LiBiOTe (P3m1, trigonal) | vdW-DF3-opt2 | mean atomic volume: 21.8 Å³ per atom
SrCaZr2O6 (P4_2mc, tetragonal) | GGA-PBEsol | mean atomic volume: 13.2 Å³ per atom
AcBiF6 (Pm-3, cubic) | r2SCAN meta-GGA | mean atomic volume: 12.7 Å³ per atom
BaAu2GeS4 (I222) | r²SCAN+rVV10 | mean atomic volume: 24.6 Å³ per atom
Rh3H8 (I4/mmm, tetragonal) | r2SCAN meta-GGA | mean atomic volume: 6.7 Å³ per atom
Ra2AuPb (Fm-3m) | GGA-PBEsol | mean atomic volume: 36.5 Å³ per atom
orthorhombic lanthanum rhodium oxide | r2SCAN meta-GGA | mean atomic volume: 12.5 Å³ per atom; vs experimental value: volume = 12.43 Å³/atom (294 K, diffraction)
PrAu2In (Fm-3m) | r2SCAN meta-GGA | mean atomic volume: 22.6 Å³ per atom; vs experimental value: volume = 21.95 Å³/atom (diffraction)
LiMgPS4 (I-4) | GGA-PBEsol | mean atomic volume: 22.3 Å³ per atom
TaMoS4 (Pmma) | rev-vdW-DF2 | mean atomic volume: 18.6 Å³ per atom
Li2ThN2 (P-3m1) | r²SCAN+rVV10 | mean atomic volume: 12.9 Å³ per atom; vs experimental value: Li2ThN2 (P-3): volume = 13.11 Å³/atom (diffraction)
Y2GeI2 (R-3m, rhombohedral) | rev-vdW-DF2 | mean atomic volume: 32.1 Å³ per atom